Computed values

## terbium phosphate in I4_1/amd, tetragonal
GGA-PBE results
E_form: -3.01 eV atom⁻¹
lab value: formation enthalpy = -1969 kJ/mol (powder, 298.15 K, oxide-melt solution calorimetry)

## CaGdTi2O6 in Pmn2_1, orthorhombic
r²SCAN results
E_form: -3.49 eV atom⁻¹

## Gd11CuSiS15 in P1
r²SCAN results
E_form: -2.10 eV atom⁻¹

## TlGa4P5 in I-4
r²SCAN+rVV10 results
E_form: -0.37 eV atom⁻¹

## ZrIr in Cmcm, no spin
r²SCAN results
E_form: -0.94 eV atom⁻¹

## MgVO3 in R-3, rhombohedral
r²SCAN results
E_form: -2.79 eV atom⁻¹

## CoBr2Cl2 in P-3m1
r²SCAN+rVV10 results
E_form: -0.54 eV atom⁻¹

## Y3Ru in Pnma, orthorhombic
r²SCAN results
E_form: -0.29 eV atom⁻¹

## NaVH4 in P4/mmm
r²SCAN results
E_form: -0.21 eV atom⁻¹

## Rb3SbSe4 in I-43m
r²SCAN+rVV10 results
E_form: -1.02 eV atom⁻¹

## AlP in Aem2
r²SCANh results
E_form: -0.67 eV atom⁻¹
lab value: AlP (F-43m): formation enthalpy = -164.5 kJ/mol (298 K, relative to white phosphorus)

## lead(II) fluoride in I4/mmm, tetragonal
r²SCANh results
E_form: -2.34 eV atom⁻¹
lab value: PbF2 (phase not stated): formation enthalpy = -664 kJ/mol (298 K)

## Li3Si in R-3m, rhombohedral
GGA-PBE results
E_form: -0.26 eV atom⁻¹

## CsLaS2 in R3m, rhombohedral
r²SCAN+rVV10 results
E_form: -2.18 eV atom⁻¹

## CaEr6Pt2Po2 in Imm2, orthorhombic
r²SCAN results
E_form: -1.03 eV atom⁻¹

## Ni3SnB in Pm-3m, cubic
r²SCAN results
E_form: -0.14 eV atom⁻¹

## K3Ba2MgSb3 in Amm2, orthorhombic
HSE results
E_form: -0.83 eV atom⁻¹

## Cd3MnSe4 in P-43m, cubic
r²SCAN+rVV10 results
E_form: -0.77 eV atom⁻¹

## K2NaCrAs2 in Ibam, orthorhombic
r²SCAN results
E_form: -0.53 eV atom⁻¹

## strontium carbonate in R32, rhombohedral
HSE results
E_form: -2.33 eV atom⁻¹
lab value: SrCO3 (Pnma): formation enthalpy = -1220.1 kJ/mol (298 K)

## LuBiO3 in P4/nmm, tetragonal
r²SCANh results
E_form: -2.50 eV atom⁻¹

## Cs2NaWCl6 in Fm-3m
r²SCAN+rVV10 results
E_form: -1.83 eV atom⁻¹

## K2AgFeF6 in Fm-3m, cubic
r²SCAN results
E_form: -2.54 eV atom⁻¹

## YFe2Ge2 in I4/mmm, tetragonal
GGA-PBE results
E_form: -0.48 eV atom⁻¹

## RbNaLi2O2 in P4/nmm, tetragonal
r²SCAN results
E_form: -1.52 eV atom⁻¹

## Na3Ni4Co3O14 in R-3, rhombohedral, no spin
r²SCAN+rVV10 results
E_form: -1.28 eV atom⁻¹

## CeFe4Al8 in I4/mmm, tetragonal
r²SCAN results
E_form: -0.36 eV atom⁻¹

## SiB2O5 in C2, monoclinic
r²SCAN0 results
E_form: -2.71 eV atom⁻¹

## IrVO4 in P2/c, monoclinic
r²SCAN results
E_form: -1.74 eV atom⁻¹

## BaSrFeNbO6 in F-43m, cubic
r²SCAN results
E_form: -2.85 eV atom⁻¹

## LaMn2AsF4 in P3m1, trigonal
r²SCAN+U results
E_form: -2.65 eV atom⁻¹

## LiLuSe2 in P2/m
HSE results
E_form: -1.83 eV atom⁻¹